compound & symmetry & system & method & remark & mean atomic volume [Å³ per atom] & lab value \\
\hline
Ni2B & I4/mcm & +1% biaxial strain in the (110) plane & DFT (PBE) & - & 8.9 & unstrained Ni2B (I4/mcm): volume = 8.82 Å³/atom (diffraction) \\
NdPd₂Si₂ & I4/mmm & +0.8% equibiaxial strain in (001) & SevenNet-0 (machine-learned potential) & - & 18.1 & - \\
SnSi₄Ge₅ & Imm2 & -1% equibiaxial strain in (001) & r2SCAN meta-GGA & - & 22.3 & - \\
ScGaN₂ & P3m1 & +3% equibiaxial strain in (11-20) & MACE-MPA-0 (machine-learned potential) & - & 13.6 & - \\
Cs₃AlO₃ & P2₁/c & - & PET-OMat-S (machine-learned potential) & - & 25.3 & - \\
AuAsTe₂ & P3m1 & - & SevenNet-0 (machine-learned potential) & doubtful: it relaxed to a cell whose proportions differ from the given one's by over 8% & 31.5 & - \\
Al₃P₂As & P3m1 & - & GFN1-xTB (tight binding) & - & 21.5 & - \\
Ca₂F₃Cl & R3m & - & DFT (PBE) & - & 17.4 & - \\
Hf₃V₂Te₁₀ & P-3m1 & - & PBE+D3(BJ) & - & 26.4 & - \\
Co₄GeSi₃ & P2₁ & +3.6% [010] uniaxial strain & r2SCAN meta-GGA & - & 11.9 & - \\
Sm₃Ni₄Ge₄ & I-43m & - & DFT (PBE) & - & 18.1 & - \\
Cr₂FeRuN & P4/mmm & at 3 gigapascals & DFT (PBE) & - & 10.7 & - \\
Zn₂InGa₃O₈ & R-3m & - & DFT-LDA & - & 10.7 & - \\
HfZr₂MoN₄ & Pmm2 & - & SevenNet-l3i5 (machine-learned potential) & - & 11.7 & - \\
BaCaTi₂O₆ & Fm-3m & -1.5% equibiaxial strain in (111) & r2SCAN meta-GGA & - & 11.9 & - \\
GeSi9 & I-4m2 & - & GFN1-xTB (tight binding) & - & 22.2 & - \\